Calculated properties

r2SCAN+U+rVV10 predicts that beta′-MoO3 (P21/c) has a theoretical minimum direct band gap of 2.20 eV. Experimentally, MoO3 (orthorhombic alpha-MoO3, Pnma) has a smallest direct gap of 3.2 eV (nanostructure, diffuse reflectance spectroscopy).
r2SCAN predicts that Pd4AuCd3 (Pmmm) has a theoretical band gap Eg of 0.0 eV.
r2SCAN predicts that La6WO12 (R-3) has a single-particle level of the hole polaron measured from the VBM of 2.01 eV and an energy gain upon hole self-trapping of 0.687 eV.
r2SCAN gives DyBeGe (P-6m2) an enthalpy of formation of -0.8 eV/atom.
r2SCAN predicts that neutral V_Al in SrAg2Al3 (P6/mmm) (Al-rich regime) has a formation energy of 1.3 eV.
r2SCAN+rVV10 predicts that Cs2NaSb (P6_3/mmc) has an enthalpy of formation of -0.6 eV/atom.
r2SCAN+rVV10 predicts that BiCu2O4 (I4_1/a) has a G-modulus of 49 GPa and an E-modulus of 133 GPa.
r2SCAN gives Hf5MnRu4 (P4/mmm) (face: (0 0 1)) a surface energy of the most stable (001) termination of 1.68 J/m2 and a WF of the (001) termination with the lowest surface energy of 3.63 eV.
r2SCAN predicts that a (001)-oriented surface of Hf2Nb2C3 (C2/m) has a surface energy of 2.4 J/m2.
r2SCAN gives a (10-10)-oriented surface of β-Nb2N a workfunction of 3.2 eV.
the study of doping limits (r2SCAN+rVV10, against HSE06's band edges) gives InAlSe3 (P61) a depth of the n-type pinning level below the bottom of the conduction band of 0.16 eV, a VBM-referenced Fermi energy at the hole-doping limit of 0.49 eV and a max(n-type doping limit below CBM, p-type doping limit above VBM) of 0.49 eV.
r2SCAN+rVV10 predicts that Sc2TiPt3 (Immm) has an enthalpy of formation of -1.2 eV/atom.
the study of a defect (r2SCAN+rVV10, against HSE06's band edges) predicts that interstitial Br in TiS2 (R-3m) has a defect formation energy E_f (EF at midgap, most favorable chemical potentials) of 2.22 eV and a formation energy of the interstitial with the Fermi level at midgap, referenced to the pure element of 1.14 eV.
r2SCAN gives a (001)-oriented surface of CsRb7Na16Sb8Se32 (I-42m) a surface energy of 0.5 J/m2.
r2SCAN+rVV10 predicts that CdInSbTe (R3m) has a ρ_calc of 5.70 g/cc, a formation energy with respect to competing phases of 14 meV per atom and an energy of cohesion of 2.66 eV/atom.
r2SCAN gives Fe8Al (I4/mmm) an elongation ratio of the Wulff shape of 1.01, a flatness of the equilibrium crystal shape of 1, an average surface energy of the equilibrium crystal shape of 2.35 J/m2, a formation energy at a particle size of 5 nm of 0.154 eV/atom and an equilibrium crystal shape (ECS) sphericity Ψ of 0.97.